Calculated properties

ordered Mg$_{0.25}$Zn$_{1.75}$SO (Cm, No. 8) was studied in r2SCAN meta-GGA, where its V/N equals 15.4 Å³ per atom.
Cd3Pt2Au (P4/mmm) was studied in PET-OMat-S (machine-learned potential), where its V/N equals 18.2 Å³ per atom.
vacancy-ordered double perovskite Rb$_2$SnCl$_6$ (-1% uniaxial deformation along [001]) was studied in MACE-MPA-0 (machine-learned potential), where its V/N equals 31.4 Å³ per atom. In experiments on unstrained Rb2SnCl6 (Fm-3m), the volume is 28.94 Å³/atom (diffraction).
Within rSCAN, hexagonal-diamond Ge (P63/mmc) (-1.2% biaxial strain in the (11-20) plane) is found to have a V/N of 22.6 Å³ per atom. In the lab, unstrained Ge (Fd-3m) shows a volume of 22.63 Å³/atom (298 K, diffraction).
Within PET-OMat-S (machine-learned potential), Fe$_3$RuCu$_2$Al$_6$ (I4mm, No. 107) is found to have a V/N of 12.6 Å³ per atom.
Within PET-OMat-S (machine-learned potential), InSnSb (F$\bar{4}$3m, No. 216) is found to have a V/N of 33.7 Å³ per atom.
MoIr$_2$ (Cmcm, No. 63) was studied in r2SCAN meta-GGA, where its V/N equals 14.5 Å³ per atom.
RbCdBiF$_6$ (P312, No. 149) was studied in r2SCAN meta-GGA, where its V/N equals 20.6 Å³ per atom.
TaAgCu$_4$ (F$\bar{4}$3m, No. 216) was studied in MS1, where its V/N equals 12.9 Å³ per atom.
Within optPBE-vdW, ScNiAl (P$\bar{6}$2m, No. 189) is found to have a V/N of 16.1 Å³ per atom.
GdSnN (P4/nmm, No. 129) (at 0.5 GPa) was studied in HSE06 hybrid DFT, where its V/N equals 22.7 Å³ per atom.
Within HSE06 hybrid DFT, ZrTiZn (P4/mmm, No. 123) is found to have a V/N of 18.4 Å³ per atom.
ordered Sn$_{0.25}$Si$_{0.25}$Ge$_{0.5}$ (P3m1, No. 156) (under biaxial strain of +3% in the (0001) plane) was studied in DFT (PBEsol), where its V/N equals 26.0 Å³ per atom.
CaScTaPt$_2$ (I$\bar{4}$m2, No. 119) was studied in PET-MAD-S 1.6 (machine-learned potential), where its V/N equals 21.6 Å³ per atom.
Within PET-MAD-S 1.6 (machine-learned potential), ZnTe (under biaxial strain of -1% in the (001) plane) is found to have a V/N of 28.3 Å³ per atom. In experiments on unstrained ZnTe (F-43m), the volume is 28.08 Å³/atom (diffraction).
LaNi4Ag (F-43m) was studied in PET-OMat-S (machine-learned potential), where its V/N equals 15.1 Å³ per atom.
Within PBEsol0, Ca$_6$ZrSe$_8$ (Fm$\bar{3}$m, No. 225) is found to have a V/N of 26.5 Å³ per atom.
Within HSE06 hybrid DFT, RbNa$_2$AgS$_2$ (Pnnm, No. 58) is found to have a V/N of 29.3 Å³ per atom.
Mg$_3$RhGa$_2$ (Immm, No. 71) (-2% uniaxial deformation along [100]) was studied in r2SCAN meta-GGA, where its V/N equals 17.8 Å³ per atom.
ordered Hf$_{0.5}$Zr$_{0.5}$GeO$_4$ (Cm, No. 8) was studied in r2SCANh+SOC, where its V/N equals 12.1 Å³ per atom.
AgBi3O6 (P2/m) was studied in HSE06 hybrid DFT, where its V/N equals 15.4 Å³ per atom.
Within r2SCAN meta-GGA, Cu2Sc2STe3 (C2) (+1% biaxial strain in the (100) plane) is found to have a V/N of 23.7 Å³ per atom.
CaY3 (P-6m2) was studied in WC, where its V/N equals 32.9 Å³ per atom.
Within HSE06 hybrid DFT, ScZrAg4 (P4/mmm) is found to have a V/N of 18.9 Å³ per atom.
ordered Hf$_{0.5}$Zr$_{0.5}$TaSi (I4mm, No. 107) was studied in PET-MAD-S 1.6 (machine-learned potential), where its V/N equals 17.9 Å³ per atom.
Within optPBE-vdW, TaO (P4/nmm) (+2.4% uniaxial strain along [001]) is found to have a V/N of 11.9 Å³ per atom. Measurements on unstrained TaO (Fm-3m) find a volume of 10.50 Å³/atom (diffraction).
Within DFT (PBEsol), Mn$_6$MoW$_2$ (Fmmm, No. 69) (remark: doubtful: it relaxed to a cell whose proportions differ from the given one's by over 8%) is found to have a V/N of 12.4 Å³ per atom.
Ba6AlGaO10 (I-42m) was studied in DFT (PBEsol), where its V/N equals 16.5 Å³ per atom.
Within SevenNet-0+D3(BJ) (machine-learned potential), α-Zn$_2$V$_2$O$_7$ is found to have a V/N of 13.4 Å³ per atom. Experiment gives Zn2V2O7 (C2/m) a volume of 12.71 Å³/atom (diffraction).
LiTaPtZn (F$\bar{4}$3m, No. 216) was studied in SCAN, where its V/N equals 14.0 Å³ per atom.
Within DFT (PBEsol), NbRhSi (F-43m) is found to have a V/N of 16.6 Å³ per atom. Experiment gives NbRhSi (Pnma) a volume of 14.48 Å³/atom (diffraction).
Within SOGGA, Ca$_3$Se$_2$Te (P$\bar{3}$m1, No. 164) is found to have a V/N of 27.0 Å³ per atom.